Formula & Space group & System & measured & Functional & Remark & Result \\
\hline
trigonal ordered InP₀.₅Sb₀.₅ & P3m1 & +0.5% uniaxial deformation along [0001] & - & PBE & - & softest optical mode frequency at q = 0 (negative if unstable) 38.05 cm^-1 \\
monoclinic GeSiN₂O & P2₁ & (100) biaxial strain, ε∥ = +3%, ε⊥ = 0 & - & PBE & - & ⟨dNN⟩ 1.723 Å; shortest center-to-vertex distance in the Si coordination polyhedron 1.649 Å; distance from Si to its farthest first-shell neighbor 1.765 Å \\
TaVTe8 & P422 & +3.6% biaxial strain in the (110) plane & - & LDA & - & net magnetic moment μ 0.03 μ_B/atom \\
orthorhombic ordered Mg₀.₂₅Cd₀.₂₅Zn₀.₅O & Amm2 & - & - & PBEsol+D3 & - & softest optical mode frequency at q = 0 (negative if unstable) 36.77 cm^-1 \\
SnGe & P63/mmc & - & - & rev-vdW-DF2 & - & DOS near EF (about ±0.2 eV) 0.498 states/eV per atom \\
rhombohedral GePb₄C₅ & R3m & - & - & LDA & - & DOS near EF (about ±0.2 eV) 0.260 states/eV per atom \\
tetragonal MnCoPt₃Ni₃ & P4̄m2 & - & - & MACE-MPA-0 (machine-learned potential) & - & E_form -0.16 eV atom⁻¹ \\
hexagonal Ru₅Ir & P6̄m2 & - & - & optB88-vdW & - & calculated band-gap energy 0.00 eV \\
monoclinic ordered Hf₀.₂₅Ti₀.₇₅Si₀.₇₅Ge₀.₂₅ & Pm & - & - & PBEsol & - & density ρ 6.445 g/cm3; ⟨dNN⟩ 2.519 Å; a-axis lattice constant 5.067 Å; lattice parameter b 3.684 Å; c-axis lattice parameter 6.612 Å; conventional unit-cell parameter β 90.53 ° \\
InS & - & 2D form, +1.5% in-plane biaxial strain & - & HSE06@PBE & - & calculated lowest direct bandgap 2.559 eV \\
trigonal InGa₂P₃ & P3m1 & biaxial ε∥ = +1%, (0001) plane & - & GFN1-xTB (tight binding) & - & energy relative to the unstrained structure 2.013 meV per atom; mean in-plane normal stress in the tension-positive convention 1.362 GPa \\
cubic perovskite BaTiO₃ & - & - & volume 13.14 Å³/atom (298 K, diffraction) & LDA+U & - & atomic volume 12.5 Å^3/atom \\
hexagonal ordered NiAs₀.₅Sb₀.₅ & P6̄m2 & P = 4 GPa & - & PBEsol & - & a-axis lattice constant 3.729 Å; c-axis lattice parameter 4.981 Å; density ρ 8.697 g/cm3; ⟨dNN⟩ 2.434 Å; shortest center-to-vertex distance in the Ni coordination polyhedron 2.381 Å; distance from Ni to its farthest first-shell neighbor 2.600 Å \\
trigonal SnMoS₃Se & P3m1 & - & - & PBEsol & - & calculated band-gap energy 0.00 eV \\
bcc Ag & - & - & Ag (Fm-3m): volume 17.05 Å³/atom (293 K, diffraction) & PBE & - & atomic volume 18.0 Å^3/atom \\
Ta3WC4 & R-3m & -1% uniaxial strain along [0001] & - & PBEsol & - & a-axis lattice constant 3.135 Å; c-axis lattice parameter 30.28 Å; density ρ 14.98 g/cm3; ⟨dNN⟩ 2.199 Å; shortest center-to-vertex distance in the Ta coordination polyhedron 2.207 Å; distance from Ta to its farthest first-shell neighbor 2.218 Å \\
cubic Pt₃In & Pm3̄m & constrained to the Ag₃In lattice & - & PBEsol & - & DOS near EF (about ±0.2 eV) 0.873 states/eV per atom; average Fermi velocity 3.486 10⁵ m/s \\
monoclinic Mn₄HgO₈ & C2/m & - & - & MACE-MPA-0 (machine-learned potential) & doubtful & Hill shear modulus 18.18 GPa; E_Hill 48.75 GPa; VRH Poisson's ratio 0.341; speed of sound (longitudinal, polycrystalline) 4.753 km/s; transverse sound velocity vt of the polycrystalline aggregate 2.334 km/s; Debye temperature from elastic constants 282.9 K \\
orthorhombic VO₂ & Pmc2₁ & constrained to the MnO₂ lattice & - & PBE & - & ⟨dNN⟩ 1.837 Å; mean V-site bond distance (CN = 6) 1.932 Å \\
cubic NaSr₂NbS₆ & Fm3̄m & - & - & PBEsol & - & E_form -1.07 eV atom⁻¹ \\
cubic K₂PtI₆ & Fm3̄m & - & K2PtI6 (P4/mnc): volume 37.90 Å³/atom (diffraction) & r²SCAN & - & atomic volume 39.8 Å^3/atom \\
HfCoSi & F-43m & - & - & PBE & - & net magnetic moment μ 0.27 μ_B/atom \\
cubic ordered In₀.₇₅Ga₀.₂₅ & Fm3̄m & - & - & PBEsol & doubtful: the k-mesh, or the interpolation on it, may be too coarse & DOS near EF (about ±0.2 eV) 0.475 states/eV per atom; average Fermi velocity 9.238 10⁵ m/s \\
CdCuGa4O8 & F-43m & - & - & PBEsol & - & net magnetic moment μ 0.07 μ_B/atom \\